Computed values

formula	space group	system	experiment	theory	remark	result
MnFe	-	(101) surface slab, ~8 Å thick ({111} of the parent cubic lattice), outermost Mn replaced by Co	-	PBEsol	doubtful: the cells may be in different spin or electronic states, so their differences needn't come from the stated change	work function 5.15 eV
beta-MoB	Cmcm	(001) surface, 9.2 Å film	-	r2SCAN	-	density of states within about 0.2 eV of the Fermi energy 0.612 states/eV per atom
Ga2NP	P3m1	neutral P vacancy defect (site 1 of 2), periodic cell with 32 atoms	-	LDA	-	computed E_LUMO − E_HOMO 0.000 eV
monoclinic InSe	-	2D slab, 3L	InSe (layered, R3m): electron affinity = 4.45 eV (few layers)	PBE+D3(BJ)	-	E_vac − E_CBM 4.12 eV
GeTiO4	P312	-	-	PBEsol	-	CBM effective mass 1.82 m_0
alpha-PbO2-type SnO2	Pbcn	(010) surface, 8.7 Å film	-	PBE	-	average nearest-neighbor distance ⟨dNN⟩ 2.023 Å; z_max − z_min of the slab's atomic positions 7.605 Å; shortest interatomic distance 1.997 Å
RbBiTe2	P6_3/mmc	-	-	PBEsol	-	computed width of the largest electronic gap close to EF 1.011 eV; computed E_LUMO − E_HOMO 1.011 eV
Nb4CoP	P4/mcc	neutral Co vacancy defect, periodic cell with 24 atoms	-	PBE	-	density of states within about 0.4 eV of the Fermi energy 0.972 states/eV per atom
Ga3PAs2	Imm2	(100)-oriented surface, 5.9 Å thick	-	PBEsol	-	E_vac − E_CBM 4.93 eV
ZrSiC2	P6_3mc	-	-	PBEsol	-	enthalpy of formation 0.00 eV/atom
ilmenite-type ZnTiO3	R-3	neutral O vacancy defect, 40-atom cell, chemical potentials of the pure elements	-	r2SCAN	-	energy of formation 5.42 eV
orthorhombic KCNS	-	-	formation enthalpy = -0.51863 eV/atom (298 K)	PBE	doubtful: it includes the strain energy of another functional's geometry	enthalpy of formation -0.45 eV/atom